Compound & Space group & Case & Method & Result & expt. \\
\hline
ordered CuI₀.₇₅Br₀.₂₅ & No. 215 & - & DFT-PBEsol & electron effective mass m* 0.14 m_e & - \\
CaNi2Ge2 & I4/mmm & - & DFT-PBEsol & mass per unit volume 6.243 g cm⁻³; mean nearest-neighbour (NN) spacing 2.494 Å; lattice constant a 4.029 Å; c 9.919 Å; ⟨d⟩ from the Ni site to its 4 NNs 2.334 Å & - \\
ordered AlP₀.₅As₀.₅ & No. 156 & - & DFT-HSE06 & theoretical lowest direct bandgap 2.725 eV & - \\
AlAs (aluminium arsenide) & - & under biaxial strain of +2% in the (111) plane & MS2 & theoretical electronic band gap 1.68 eV & unstrained AlAs (F-43m): band gap = 2.16 eV \\